First-principles data

Q: What does PBEsol give for LiLaNiSn (F-43m)?
A: The atomic volume is 19 Å³/atom.

Q: What does HSE06 give for the (001) surface of ScMnGe (P4/nmm) (13.4 Å film) (remark: doubtful)?
A: The WF is 2.9 eV.

Task: estimate the PET-OMat-S (machine-learned potential) result for CaAgGe2 (P21/m).
Answer: formation energy -0.4 eV atom⁻¹

Q: What does rev-vdW-DF2 give for a neutral Pt-on-Al antisite in Ta2PtAl3 (R-3m) (24-atom cell, from the pure elements) (remark: doubtful: it includes the strain energy of another functional's geometry)?
A: The energy of formation is -0.1 eV.

Task: estimate the HSE06 result for the (010) face of In2GaP2Sb (Imm2) (12.5 Å thick).
Answer: conduction band minimum below the vacuum level 3.6 eV

Q: What does r2SCAN give for Bi replacing Se (site 1 of 5) in a sheet of NbW4S5Se5 (substitution level 1/10)?
A: The unit cell dimension a is 3.270 Å, the unit-cell parameter b is 28.21 Å, the geometric thickness (center to center of the outermost atoms) is 4.019 Å, the mean dopant-site bond length (CN = 3) is 2.933 Å and the relative variation of the area per atom is -1.432 %.

Task: estimate the PBEsol result for Ta replacing Ti in ZrTiSi2O8 (Cm) (substitution level 1/4).
Answer: net magnetic moment of the simulation cell (spin only) 1 μB and maximum local spin moment 0.286 μB

Q: What does HSE06 give for Pb replacing Au in K2AuP (Cmcm) (substitution level 1/8) (remark: doubtful: it includes the strain energy of another functional's geometry)?
A: The substitution energy is 2.0 eV.

Q: What does HSE06 give for Sr3Si2As4 (C2/c) (remark: doubtful: it includes the strain energy of another functional's geometry)?
A: The formation energy is -0.9 eV atom⁻¹.

Q: What does PET-OMat-S (machine-learned potential) give for a neutral vacant H site (1-fold site) in K2AlH5 (P4/mmm) (32-atom supercell, referenced to the pure elements)?
A: The energy of formation is 1.0 eV.

Task: estimate the mTASK result for the (110) face of Zr2Pd2AlSb (I-42d) (11.0 Å thick).
Answer: ionisation energy 3.3 eV

Q: What does r2SCAN give for the (001) face of Sc2ZrN3 (Immm) (14.3 Å thick)?
A: The γ_surf is 2.8 J m-2.

Q: What does PET-OMat-S (machine-learned potential) give for Cd replacing Zn in Mg2ZnO3 (P42/mmc) (substitution level 1/8)?
A: The substitution energy is 1.1 eV.

Q: What does MACE-MPA-0 (machine-learned potential) give for SrRu2Ge2 (I4/mmm)?
A: The atomic volume is 20 Å³/atom.

Q: What does MS-B86bl give for Sr3Al2SnO9 (P-3m1)?
A: The theoretical bandgap energy is 0.0 eV.

Task: estimate the HSE06 result for the (010) face of Ga2SeTe2 (Cc) (10.5 Å thick).
Answer: γ_surf 0.5 J m-2

Q: What does r2SCAN give for the (11-20) surface of TaWN (P3m1) (4.6 Å film)?
A: The avg. NN distance r_NN is 2.050 Å, the slab thickness d between the centres of the outermost atoms is 3.100 Å and the minimum interatomic distance is 2.013 Å.

Q: What does PBEsol give for the (101) surface of Pd2CuAl3 (P4/mmm) (8.6 Å film)?
A: The WF is 4.5 eV.

Task: estimate the BEEF-vdW result for Sr8Ca (I4/mmm) (remark: doubtful: it includes the strain energy of another functional's geometry).
Answer: formation energy 0.0 eV atom⁻¹

Task: estimate the AM05 result for Cr replacing Ga in α-AgGaO2 (14.3% Cr-doped) (remark: doubtful).
Answer: theoretical max. energy gap near E_F 0.334 eV
When undoped AgGaO2 (R-3m) is measured, the optical gap is 2.4 eV (powder, optical onset).

Task: estimate the HSE06 result for CaY2O4 (Fd-3m).
Answer: VRH shear modulus G 51.90 GPa, Hill-averaged Young's modulus 136.1 GPa, elastic stiffness coefficient c11 169.8 GPa, elastic stiffness coefficient c12 95.56 GPa, elastic stiffness coefficient c44 65.00 GPa and ν_VRH 0.311

Q: What does r2SCAN give for In2AlF6 (C2/m)?
A: The atomic volume is 14 Å³/atom.

Task: estimate the LDA result for a neutral vacant In site (site 2 of 3) in In5P3Sb2 (C2) (30-atom supercell, referenced to the pure elements) (remark: doubtful: it includes the strain energy of another functional's geometry).
Answer: energy of formation 3.4 eV

Q: What does HSE06 give for MgScZr2 (Pmm2)?
A: The N(E) within ~0.4 eV of E_F is 0.761 states/eV per atom.

Task: estimate the r2SCAN result for the (100) face of Ta2NbWRu2 (Cmmm) (6.7 Å thick).
Answer: γ_surf 2.7 J m-2

Q: What does HSE06 give for the (010) face of RbO2F2 (C2/m) (8.8 Å thick) (remark: doubtful: it includes the strain energy of another functional's geometry)?
A: The γ_surf is -0.1 J m-2.

Task: estimate the GAM result for the (10-11) face of RuCo6 (R-3) (4.1 Å thick) (remark: doubtful: it includes the strain energy of another functional's geometry).
Answer: γ_surf 2.7 J m-2

Q: What does HSE06 give for a neutral At-on-Cl antisite in Cs2PbCl2At2 (I4/mmm) (35-atom supercell, referenced to the pure elements) (remark: doubtful: it includes the strain energy of another functional's geometry)?
A: The energy of formation is 1.0 eV.

Task: estimate the LDA result for IrNi3Cu2 (P-3m1).
Answer: N(E) within ~0.4 eV of E_F 1.314 states/eV per atom and spin polarization near the Fermi level -8.67 %

Task: estimate the r2SCAN result for a neutral S-on-P antisite in Cu3PS4 (P-43m) (32 atoms per supercell).
Answer: mean radial shift ⟨Δr⟩ of the defect's first neighbours (negative if inward) 0.227 Å and maximum host-atom displacement Δr_max 0.227 Å

Q: What does LDA give for a sheet of SbVS4 (P2/m) (2L)?
A: The WF is 5.9 eV.

Q: What does BEEF-vdW give for K substituting for Ag in AgHg2BSe4 (I-4) (1 in 4) (remark: doubtful: it includes the strain energy of another functional's geometry)?
A: The substitution energy is -0.9 eV.